Simulation summary

* Li2HfCl6, Br atom occupying a Cl lattice site in a sheet, 1 in 24: hybrid DFT (HSE06) energy of substitution 0.47 eV
* Hf4MnRh3 (space group P4/mmm), (110) surface, 6.8 Å film: HISS (remark: doubtful) WF 4.12 eV
* LuBiO2 (space group R-3m), (11-20) surface, 6.8 Å film: DFT-PBEsol N(E) within ~0.2 eV of EF 0.132 states/eV per atom
* Pd2Au (space group I4/mmm): hybrid DFT (HSE06) N(E) within ~0.4 eV of EF 0.697 states/eV per atom
* In2Al2NP3 (space group Pmm2), neutral Al vacancy, 32-atom cell: DFT (r2SCAN) maximum atomic displacement in the host lattice 0.458 Å
* Sc2BiS (space group R-3m), (11-20) surface, 3.8 Å film: hybrid DFT (HSE06) calculated bandgap 0.00 eV
* wurtz-stannite Cu2CdSiS4, Zn atom occupying a Si lattice site, 1 in 4: DFT (r2SCAN) calculated largest energy gap near the Fermi level 1.538 eV, calculated gap between the highest occupied and lowest unoccupied levels 0.000 eV; vs measured: undoped Cu2CdSiS4 (Pmn21): optical gap 2.52 eV (at an unstated temperature, by diffuse reflectance spectroscopy)
* YNi2Cu4, (101) film, about 8 Å thick (on the ordered crystal's own axes): DFT-PBEsol unit-cell edge length a 6.191 Å, b 7.821 Å, average nearest-neighbor distance 2.404 Å, thickness d from the bottommost to the topmost atom 6.025 Å